Computed values

| Crystal | Space group | Case | Theory | Volume [Å³ per atom] | measured |
|---|---|---|---|---|---|
| WBeCl$_5$ | C2/m, No. 12 | - | r²SCAN+U+rVV10 | 25.6 | - |
| NaGeCl3 | P213 | - | r²SCAN+rVV10 | 26.1 | - |
| WMnNaCl$_6$ | R3, No. 146 | - | r²SCAN+U | 24.1 | - |
| BeNi$_3$Si$_4$ | R3m, No. 160 | - | r²SCAN | 11.9 | - |
| ZnKAs | P6$_3$/mmc, No. 194 | - | optB86b-vdW | 26.0 | volume 26.43 Å³/atom (diffraction) |
| BaPd4Se6 | C2/m | - | r²SCAN | 24.7 | - |
| Li$_2$ZrN$_2$ (lithium zirconium nitride) | P-3m1, No. 164 | - | GGA-PBE | 10.2 | - |
| USrON$_2$ | Pnma, No. 62 | - | r²SCAN | 15.4 | - |
| PdTeI | P42/mmc | - | r²SCAN+rVV10 | 29.3 | - |
| CrMn$_2$MgSe$_4$ | I222, No. 23 | - | GGA-PBE | 24.8 | - |
| BiBO$_3$ (bismuth orthoborate) | P2$_1$3, No. 198 | - | HSE | 24.7 | BiBO3 (P21/c): volume 13.07 Å³/atom (diffraction) |
| Ag$_3$CsO$_4$ | P4/mmm, No. 123 | spin polarization neglected | r²SCAN | 20.0 | - |
| CuCl$_2$ (cupric chloride) | Pnnm, No. 58 | - | r²SCAN+rVV10 | 21.2 | CuCl2 (C2/m): volume 21.92 Å³/atom (diffraction) |
| La$_2$GeCl$_2$ | R-3m, No. 166 | - | r²SCAN+rVV10 | 30.6 | - |
| CuBa$_2$O$_2$Br$_2$ | P2$_1$/m, No. 11 | - | r²SCAN+rVV10 | 23.6 | - |
| Cs3Sn2Br9 | P3m1 | - | r²SCAN+rVV10 | 35.9 | - |
| CaTiFe3P3 | P4/nmm | - | r²SCAN+rVV10 | 14.6 | - |
| pyrophanite (MnTiO3) | R-3 | - | GGA-PBE | 10.9 | volume 10.89 Å³/atom (diffraction) |
| Ni$_3$Co$_3$N$_2$ | P321, No. 150 | - | GGA-PBEsol | 9.3 | - |
| CdGe2O5 | P-1 | - | HSE | 11.3 | - |
| ThBiTe | P4/nmm, No. 129 | - | r²SCAN | 31.6 | - |
| Co$_3$Na$_3$Ge$_2$O$_{10}$ | Cm, No. 8 | spin polarization neglected | r²SCAN | 10.6 | - |
| SnIF | Pnma, No. 62 | - | r²SCAN+rVV10 | 26.9 | - |
| Sn$_5$GaBa$_3$H | P3m1, No. 156 | - | r²SCAN | 31.3 | - |
| AuMg$_2$LiF$_8$ | P1, No. 1 | - | r²SCAN | 12.3 | - |
| CrMnBa$_2$O$_6$ | Fm-3m, No. 225 | - | r²SCAN+U | 12.0 | - |
| CoCa$_4$O$_5$ | R-3m, No. 166 | - | r²SCAN+U+rVV10 | 12.7 | - |
| Cs2AcSe2 | R-3m | - | r²SCAN | 50.0 | - |
| PtBaTeO$_6$ | P312, No. 149 | - | r²SCAN | 15.5 | - |
| Ru$_2$NbTi | Fm-3m, No. 225 | - | GGA-PBE | 15.3 | - |
| VOBr$_2$ (vanadyl dibromide) | Ama2, No. 40 | - | r²SCAN+U | 22.5 | - |
| LaAlGe (lanthanum aluminum germanide) | I4$_1$md, No. 109 | - | r²SCAN | 23.6 | volume 23.23 Å³/atom (diffraction) |